| Compound | Symmetry | System | Theory | Remark | Result | experimental value |
|---|---|---|---|---|---|---|
| Zn2SSe | P-4m2 | ε_biax = -0.8% in the (001) plane | HSE06@PBE | - | calculated band gap 2.7 eV | - |
| InS | - | sheet | HSE06 | - | ionization potential (IP) 6.9 eV | - |
| InCu3O2 | R-3m | - | PBEsol | - | V/N 15 A^3/atom | - |
| GaAlSb2 | R3m | - | PET-OMat-S (machine-learned potential) | - | V/N 30 A^3/atom | - |
| Sn7Ge2Si7 | P3m1 | 1 GPa | PBEsol | - | average DOS within approximately ±0.4 eV of the Fermi level 0.173 states/eV per atom | - |
| ScB3N4 | C2/m | - | rev-vdW-DF2 | - | mean bond length between the Sc site and its 3 nearest neighbours 2.169 Å | - |
| TaNbCN | R3m | - | LDA | - | average DOS within approximately ±0.2 eV of the Fermi level 0.294 states/eV per atom; average electron speed at the Fermi level 7.630 10⁵ m/s | - |
| HfO2 | P3221 | - | SCAN | doubtful: it includes the strain energy of another functional's geometry | E_f -3.5 eV per atom | HfO2 (monoclinic, P21/c): formation enthalpy -1117.6 kJ/mol (298 K, combustion calorimetry) |
| O'3-NaNiO2 | - | - | PET-OMat-S (machine-learned potential) | - | bulk elastic modulus 98 GPa | bulk modulus 119.6 GPa (monoclinic Jahn-Teller distorted layered, 290 K, high-pressure neutron powder diffraction) |
| AuCdIn8 | C222 | - | LDA | - | calculated band gap 0.0 eV | - |
| K3ClI2 | P-3m1 | ε_biax = -1.2% in the (11-20) plane | PBEsol | - | static εr 5 | - |
| Fe2Si | P63/mmc | - | PBE | - | average DOS within approximately ±0.2 eV of the Fermi level 0.857 states/eV per atom; near-EF spin polarization -41.33 %; largest on-site spin moment 2.258 μ_B | - |
| C3Si | R3m | - | PBE | - | calculated minimum direct band gap 3.075 eV | - |
| SnGeSb4Te8 | C2/m | ε_biax = -2.4% in the (100) plane | LDA | - | calculated band gap 0.0 eV | - |
| SnGe2SeTe2 | P3m1 | - | LDA | - | hole effective mass mh* harmonically averaged over directions 0.095 mₑ | - |
| SnPtTe4 | P2/m | - | PBEsol | - | average DOS within approximately ±0.2 eV of the Fermi level 0.421 states/eV per atom | - |
| TiMg | P4/mmm | - | PBEsol | - | density 3.193 g/cm³; average distance from each atom to its closest neighbor 2.884 Å; a-axis length 2.884 Å; length of lattice vector c 4.513 Å; shortest interatomic distance involving Ti 2.884 Å | - |
| β-MnO2 | P42/mnm | +2% uniaxial strain along [001], other dimensions held | PBEsol | - | average distance from each atom to its closest neighbor 1.883 Å; distance from manganese to the closest atom in its first coordination shell 1.883 Å; first-shell Mn bond distance (max.) 1.886 Å | - |
| Sr2HfZrO6 | Pmna | - | PBE | doubtful: it includes the strain energy of another functional's geometry | E_f -3.5 eV per atom | - |
| YFeGe2O7 | C2/m | - | r2SCAN | - | magnetization M 0.0 Bohr magnetons per atom | - |
| Au4V2O7 | P-3m1 | - | PBE | - | E_f -0.8 eV per atom | - |
| Pb2HfSnO6 | Pmm2 | +0.8% uniaxial strain along [100] | PBEsol | - | V/N 14 A^3/atom | - |
| InB3N4 | P-43m | - | LDA | doubtful | hole effective mass mh* harmonically averaged over directions 1.020 mₑ | - |
| TaNb2WGe4 | R3m | - | PW91 | doubtful: it includes the strain energy of another functional's geometry | E_f 0.2 eV per atom | - |
| MoReS4 | - | atomically thin sheet, in-plane εxx = εyy = +6% | MS2 | - | work function φ 4.8 eV | - |
| Cd4STe3 | Pmm2 | - | PBEsol | - | Debye temperature ΘD from the average sound velocity 170.9 K | - |
| wurtzite CdSe | P63mc | +0.5% uniaxial strain along [0001] | PET-OMat-S+D3(BJ) (machine-learned potential) | - | lowest zone-centre optic mode frequency (negative when imaginary) 32.72 cm^-1 | - |
| Al3P2As | P3m1 | +1% uniaxial strain parallel to [0001] | SevenNet-l3i5+D3(BJ) (machine-learned potential) | - | V/N 21 A^3/atom | - |
| LiFeS2O8 | C2/m | ε_biax = +1.5% in the (100) plane | SevenNet-l3i5 (machine-learned potential) | - | strain-induced change in total energy 1.305 meV atom⁻¹; mean in-plane stress σ∥ (positive = tensile) 1.085 GPa | - |
| 2H-WTe2 | - | +1.5% uniaxial strain parallel to [1-100] | rev-vdW-DF2 | - | lowest zone-centre optic mode frequency (negative when imaginary) 18.61 cm^-1 | - |
| Ca4P2O | I4/mmm | at the lattice parameters of Ca4As2O | PBEsol | - | isotropic shear modulus μ (Hill approximation) 42.20 GPa; Young's modulus (Voigt–Reuss–Hill average) 100.6 GPa; single-crystal elastic constant C11 128.4 GPa; single-crystal elastic constant C12 16.06 GPa; single-crystal elastic constant C13 24.60 GPa | - |
| TaNbC2 | P3m1 | - | SCAN | - | calculated band gap 0.0 eV | - |